First-principles data

| Formula | Space group | System | Theory | Result | lab value |
|---|---|---|---|---|---|
| AlB2N3 | P3m1 | - | DFT-PBE | calculated E_g 0.00 eV | - |
| TiVSi4 | F222 | -2% biaxial strain in the (100) plane | PET-OMAD-S (machine-learned potential) | atomic volume 12.7 Å³ per atom | - |
| CaI2 | - | two-dimensional crystal | HSE06@PBE | calculated E_g (direct) 5.795 eV | - |
| PbSiCSn | #160 | - | r2SCAN+rVV10 | atomic volume 20.8 Å³ per atom | - |
| MgTiSe3 | Cm | - | MACE-MPA-0 (machine-learned potential) | arithmetic mean of the Voigt and Reuss shear moduli 17.61 GPa; Young's modulus (Voigt–Reuss–Hill average) 44.24 GPa; Voigt-Reuss-Hill Poisson ratio ν_VRH 0.256; polycrystalline longitudinal sound velocity 3.466 km/s; S-wave velocity of the polycrystalline material 1.985 km/s; Debye temperature from elastic constants 231.0 K | - |
| Pb3SnS2Te2 | #123 | - | PET-OMat-S (machine-learned potential) | atomic volume 31.1 Å³ per atom | - |
| alpha-Si3N4 | - | +0.8% uniaxial strain along [11-20] | PBE0@PBE | calculated E_g 6.69 eV | unstrained Si3N4 (P31c): optical gap 5.6 eV (powder, diffuse reflectance edge) |
| NbZrGe2Si8 | #38 | - | r2SCAN+SOC | average DOS within approximately ±0.4 eV of the Fermi level 0.307 states/eV per atom | - |
| Pt2GeSi | #11 | +3% biaxial strain in the (010) plane | SevenNet-0 (machine-learned potential) | E_strain 6.134 meV atom⁻¹; ⟨σ_∥⟩ (tension positive) 2.175 GPa | - |
| TiSiO4 | P4122 | - | DFT-PBE | atomic volume 20.8 Å³ per atom | - |
| Tm5Fe9P7 | Amm2 | - | DFT-PBE | atomic volume 14.2 Å³ per atom | - |
| CaC2-type BaO2 | - | - | PBEsol+D3(BJ) | calculated E_g 2.11 eV | - |